Task: estimate the PET-OMat-S (machine-learned potential) result for Na2BeGeSe3S (P1, #1) (-1.5% (001) biaxial strain).
Answer: energy relative to the unstrained cell 2.421 meV/atom and mean in-plane stress, positive in tension -1.060 GPa

Q: What does GGA-PBEsol give for SrRu2O6 (P-31m, #162) (remark: without LO-TO splitting)?
A: The top optical phonon is 652 cm-1.
As measured, it has a highest zone-centre phonon of 632.5 cm⁻¹ (layered hexagonal, Ru honeycomb, powder, 300 K, polarized Raman).

Q: What does LDA give for CdAt2 (P42/nmc, #137)?
A: The mean electron mass is 0.11 m_e.

Q: What does HSE give for PbSn4SeTe4 (I4mm, #107) (+1% (100) biaxial strain)?
A: The volume is 32.5 Å³/atom.

Task: estimate the r²SCAN result for In7PSb6 (I-4m2, #119).
Answer: energy of formation -0.23 eV/atom

Task: estimate the r²SCAN result for Cd2Hg4Se5S (Cm, #8).
Answer: highest zone-centre vibration of the computed cell 262.7 cm⁻¹ and energy of mixing from CdHg2S3 and CdHg2Se3 in the Cmc21 structure -0.623 meV/atom

Q: What does LDA give for Ni2Ru3 (R-3m)?
A: The calculated band gap is 0.00 eV.

Task: estimate the GGA-PBEsol result for BeCdHg2Te4 (I-4, #82).
Answer: bulk modulus 46 GPa